{"compound": "Ge2SiP3", "system": "2D slab, ε_biax = +1.5% in plane", "method": "PBE+D3(BJ)", "ionisation energy [eV]": 5.68}
{"compound": "rock-salt ZrN", "method": "revTPSS", "N(E) within ~0.2 eV of EF [states/eV per atom]": 0.333, "mean carrier speed at the Fermi energy [10⁵ m/s]": 10.22, "VRH shear modulus G [GPa]": 154.4, "VRH Young's modulus [GPa]": 386.9, "C11 [GPa]": 575.2, "C12 [GPa]": 103.3, "observed": "shear modulus 153 GPa (rock salt, average shear modulus), Young's modulus 510 GPa (fcc), C11 471 GPa (295 K, neutron scattering), C12 88 GPa (295 K, neutron scattering)"}
{"compound": "monoclinic HfSnO4", "space_group": "P2/c", "method": "PBEsol", "harmonic average of the effective mass of holes over crystal directions [m₀]": 1.931}
{"compound": "Li2PbPSb", "space_group": "P4mm", "system": "on the lattice of Li2PbPAs", "method": "LDA", "remark": "doubtful", "N(E) within ~0.2 eV of EF [states/eV per atom]": 0.383}
{"compound": "argutite (GeO2)", "system": "P = 6 GPa", "method": "PBEsol", "change in cell volume [%]": -2.456}
{"compound": "rock-salt LiBr", "space_group": "Fm-3m", "method": "PBE0@PBE", "theoretical direct band gap [eV]": 7.067, "observed": "band gap 7.6 eV (NaCl structure)"}
{"compound": "CrMoN2", "space_group": "P-3m1", "system": "+2.25% uniaxial strain along [1-100], other dimensions held", "method": "PBEsol", "theoretical Eg [eV]": 0.00}
{"compound": "rhombohedral Ca2NI", "space_group": "R-3m", "system": "uniaxial strain ε = -3% along [11-20]", "method": "CHGNet 0.3.0 (machine-learned potential)", "volume per atom [Å^3/atom]": 23.3}
{"compound": "WZ AlAs", "method": "MACE-MPA-0 (machine-learned potential)", "polycrystalline shear wave velocity [km s⁻¹]": 3.095, "elastic Debye temperature θD [K]": 360.3, "observed": "AlAs (cubic, F-43m): Debye temperature 417 K (300 K)"}
{"compound": "cubic Cd4Al6O12S", "space_group": "I-43m", "system": "uniaxial strain ε = -2% along [111]", "method": "PBE", "volume per atom [Å^3/atom]": 15.4}
{"compound": "tetragonal Ca3MgO4", "space_group": "P4/mmm", "method": "PBEsol", "remark": "without LO-TO splitting", "highest phonon wavenumber at q = 0 (without LO–TO splitting) [cm^-1]": 591}
{"compound": "orthorhombic Mn2Co2N", "space_group": "Cmmm", "system": "strained +1.5% in shear between [010] and [100]", "method": "PBEsol", "average nearest-neighbor distance [Å]": 1.879, "shortest N nearest-neighbour distance [Å]": 1.855, "longest N bond length in the first coordination shell [Å]": 1.915}